Within SevenNet-0 (machine-learned potential), HfZr₂Ti₂N₅ (#12) (-1% (001) biaxial strain) is found to have a strain energy Es of 3.347 meV per atom and a mean in-plane stress (negative in compression) of -4.845 GPa.
white tin (tin) (+2% (001) biaxial strain) was studied in PET-MAD-S 1.6 (machine-learned potential), where its strain energy Es equals 6.528 meV per atom and its mean in-plane stress (negative in compression) equals 1.820 GPa.
Within r²SCAN+rVV10, TaSn₃S₇Se (#156) is found to have a mass per unit volume of 5.130 g cm⁻³, a mean distance to the closest neighbouring atom of 2.557 Å, a lattice parameter a of 3.611 Å, a lattice constant c of 24.09 Å and an average Ta-site bond length (6 nearest neighbors) of 2.519 Å.
Within DFT-PBEsol, Pt5AgCu3Al3 (P2/m) (-3% biaxial strain in the (100) plane, other dimensions held) is found to have a theoretical band gap of 0.00 eV.
Cu₃AsP₂Cl₂ (#42) (under 6 GPa) was studied in DFT-PBE, where its theoretical band gap equals 0.00 eV.
WTaCN (#6) (+3% (001) biaxial strain) was studied in DFT-r2SCAN, where its volume per atom equals 11.2 Å³ per atom.
SnSiO4 (F-43m) was studied in AM05, where its average electron effective mass equals 0.45 m0.
Within DFT-PBEsol, RuSi₂ (#225) is found to have a mass per unit volume of 5.848 g cm⁻³, a mean distance to the closest neighbouring atom of 2.438 Å, a lattice parameter a of 5.631 Å and an average Si-site bond length (4 nearest neighbors) of 2.438 Å.
Within DFT-HSE06, cubic PbHfO3 (Pm-3m) is found to have a theoretical minimum direct energy gap of 3.524 eV. In the lab, PbHfO3 (perovskite, Pbam) shows a band gap of 3.4 eV (optical measurement).
Within DFT-PBE, WMo3N4 (P-6m2) (-4.5% uniaxial strain along [0001]) is found to have a density of electronic states g(E) within roughly 0.2 eV on either side of the Fermi level of 0.373 states/eV per atom.
Nb3AsP2 (Cm) (+2% biaxial strain in the (010) plane) was studied in DFT-r2SCAN (remark: doubtful: the average over energy may be far from the value at the Fermi level itself, and can even change the other way), where its density of electronic states g(E) within roughly 0.4 eV on either side of the Fermi level equals 0.272 states/eV per atom.
In₄SeS₃ (#164) (ordered P-3m1 structure with 0% unlike-atom pairs) was studied in r²SCAN+D3(BJ), where its theoretical band gap equals 1.17 eV.
InBr3 (P21/c) was studied in rev-vdW-DF2, where its volume per atom equals 34.5 Å³ per atom. When InBr3 (C2/m) is measured, the volume is 30.33 Å³/atom (diffraction).
NiCu2 (Fm-3m) was studied in DFT-PBEsol (remark: without LO-TO splitting), where its highest Γ-point phonon frequency equals 274 cm^-1.
TaNbC (#156) (+1.5% (10-10) biaxial strain) was studied in PET-OMat-S (machine-learned potential), where its volume per atom equals 14.4 Å³ per atom.
MnZnSe₂ (#187) was studied in MACE-MPA-0 (machine-learned potential), where its formation energy per atom equals -0.45 eV/atom.
Within DFT-PBE, Ga3AlSb4 (R3m) (-1% uniaxial strain along [0001]) is found to have a volume per atom of 29.9 Å³ per atom.
NaMgHBr₂ (#10) (constrained to the NaMgHCl₂ lattice) was studied in PW91, where its theoretical band gap equals 3.91 eV.
Within DFT-PBEsol, GaAlN2 (Pm) is found to have an average Ga-site bond length (6 nearest neighbors) of 2.092 Å.
ZrGeO4 (P4/nbm) was studied in DFT-r2SCAN, where its average electron effective mass equals 1.16 m0.
Within DFT-PBEsol, a freestanding sheet of ReSSe is found to have a mean distance to the closest neighbouring atom of 2.431 Å, a thickness t measured between outermost atomic centres of 3.442 Å, a lattice parameter a of 3.066 Å and an average Re-site bond length (6 nearest neighbors) of 2.472 Å.
Within vdW-DF2, ZnHgI₄ (#115) is found to have a volume per atom of 41.9 Å³ per atom.
NiCuAl6 (P-6m2) (at 6 GPa) was studied in DFT (LDA), where its volume per atom equals 13.8 Å³ per atom.
NaLaZr₂O₆ (#123) was studied in DFT-PBEsol, where its second-order elastic constant C33 equals 341.6 GPa, its second-order elastic constant C44 equals 55.71 GPa, its Poisson's ratio (Hill) equals 0.300, its polycrystalline longitudinal sound velocity equals 7.144 km s⁻¹, its polycrystalline shear wave velocity equals 3.820 km s⁻¹ and its elastic Debye temperature θD equals 530.2 K.
In₄B₃P₇ (#8) was studied in DFT-PBE, where its volume per atom equals 19.0 Å³ per atom.
Within DFT-PBEsol, K₂SbNbO₆ (#225) is found to have an average electron effective mass of 0.35 m0.
Within Stillinger-Weber (force field), Cd₂Hg₂S₃Se (#156) (-2% (10-10) biaxial strain) is found to have a volume per atom of 25.0 Å³ per atom.
Sc2InGaN4 (Cmmm) was studied in MS2, where its theoretical minimum direct energy gap equals 0.628 eV.
Within DFT-r2SCAN, Cs2NaLaCl6 (P4/mmm) is found to have a theoretical minimum direct energy gap of 4.259 eV.
Within DFT-PBEsol, orthorhombic barium titanium oxide (-1.2% (001) biaxial strain) is found to have a lattice parameter a of 3.914 Å, a b of 5.616 Å, a lattice constant c of 5.744 Å, a mass per unit volume of 6.135 g cm⁻³, a mean distance to the closest neighbouring atom of 2.067 Å and a d_min(O–first shell) of 1.867 Å. Experiment gives BaTiO3 (Amm2) a = 3.99, b = 5.669, c = 5.682 Å (diffraction, on the paper's own axes). Experiment gives unstrained BaTiO3 (P4mm) a density of 5.9 g/cm³.
Within DFT-r2SCAN, SrFe₃Ti₄O₁₂ (#204) is found to have a largest local magnetic moment (spin contribution) of 3.650 μB.
Within DFT-PBEsol, Te (P3121) is found to have a K0 of 39 GPa. Experimentally, it has a bulk modulus of 23 GPa (measurement temperature between 1 and 300 K).